Calculated properties

r²SCAN gives NbW4Mo5 (P4/mmm, tetragonal) an average net Bader charge per Nb atom of 0.64 e, an average net Bader charge per W atom of -0.08 e and an average net Bader charge per Mo atom of -0.07 e.

r²SCAN+rVV10 shifted to the HSE06 gap predicts that C9H8N2O7S (P-1) has a n(589 nm) at 32° from the a axis of 1.59, a real part of the refractive index at 589 nm with the electric field 56° off the b axis of 2.08 and a n (λ = 589 nm, E at 23° to c) of 2.22.

r²SCAN gives PtZn2In (P6_3/mmc, hexagonal) an electric field gradient (EFG) V_zz at zinc nuclei of -5.17 ×10²¹ V/m², an EFG asymmetry parameter η at the Zn site of 0.00, a size of the Zn NMR quadrupolar coupling C_Q of 15.3 MHz, a position of the highest-frequency peak in the zinc NQR spectrum of 4.58 MHz, an electric field gradient (EFG) V_zz at indium nuclei of 31.6 ×10²¹ V/m² and an EFG asymmetry parameter η at the In site of 0.00.

r²SCAN+rVV10 gives C24H40N2O12 (P-1, triclinic) an energy offset between the first and second valence bands of 0.35 eV.

r²SCAN+U gives LiNiPtO4 (Imma, orthorhombic) an electric field gradient (EFG) V_zz at lithium nuclei of -0.054 ×10²¹ V/m², an EFG asymmetry parameter η at the Li site of 0.77, a size of the Li NMR quadrupolar coupling C_Q of 0.052 MHz, a position of the highest-frequency peak in the lithium NQR spectrum of 0.029 MHz, an electric field gradient (EFG) V_zz at nickel nuclei of -4.96 ×10²¹ V/m² and an EFG asymmetry parameter η at the Ni site of 0.33.

r²SCAN predicts that CoNiAl2 (P4/mmm, tetragonal) has an ε_2^inter(0.5 eV) of 16, an ε_2^inter(0.75 eV) of 11, an ε_2^inter(1 eV) of 9.9, an ε_2^inter(1.25 eV) of 9.9, an ε_2^inter(1.5 eV) of 9.4 and an ε_2^inter(2 eV) of 9.4.

r²SCAN predicts that CaAl2B28 (P1, triclinic) has a C24 of 39.0 GPa, a C25 of 2.2 GPa, a C26 of 17.5 GPa, a C34 of 12.1 GPa, a C35 of -23.8 GPa and a C36 of -2.4 GPa.

r²SCAN predicts that WCoP (P-62m, hexagonal) has an ε_2^inter(3 eV) of 18 and an ε_2^inter(5 eV) of 12.

r²SCAN predicts that Li2PdTeO6 (Pnn2, orthorhombic) has a 4d-projected electron count per Pd site in the occupied bands of 7.8, a mean energy of the filled palladium 4d states measured from the valence band edge of -3.71 eV, a 5s-projected electron count per Te site in the occupied bands of 0.7, a mean energy of the filled tellurium 5s states measured from the valence band edge of -9.85 eV, a 5p-projected electron count per Te site in the occupied bands of 1.3 and a mean energy of the filled tellurium 5p states measured from the valence band edge of -5.71 eV.

r²SCAN gives Lu2WO6 (C2/c) an average net Bader charge per Lu atom of 2.26 e, an average net Bader charge per W atom of 3.07 e and an average net Bader charge per O atom of -1.26 e.

HSE predicts that K2PuPd3H12 (R-3m, rhombohedral) has a theoretical E_g of 0.00 eV.

r²SCAN gives TiV5C4 (C2/m, monoclinic) a nearest-neighbour bond length d(V–C) of 2.01 angstrom and a nearest-neighbour bond length d(Ti–C) of 2.10 angstrom.

r²SCAN+U gives Ca3Co3(AsO4)4 (P21/c) a m_e* of 3.80 m_0.

r²SCAN predicts that Na5Ca2Al(PO4)4 (Cc, monoclinic) has an atomic volume of 12.5 Å^3/atom. In experiments on Na5Ca2Al(PO4)4 (Cc), the volume is 12.64 Å³/atom (diffraction).

HSE predicts that TlAgS (Pnma, orthorhombic) has a theoretical smallest direct gap of 1.07 eV, a theoretical electronic band gap E_g with SOC included of 0.98 eV and a theoretical direct band gap with SOC of 0.98 eV.

r²SCAN+U predicts that CaNiO3 (P63/mmc) has a 3d-projected electron count per Ni site in the occupied bands of 8.0, a mean energy of the filled nickel 3d states measured from the valence band edge of -3.88 eV, a 2p-projected electron count per O site in the occupied bands of 5.0 and a mean energy of the filled oxygen 2p states measured from the valence band edge of -2.65 eV.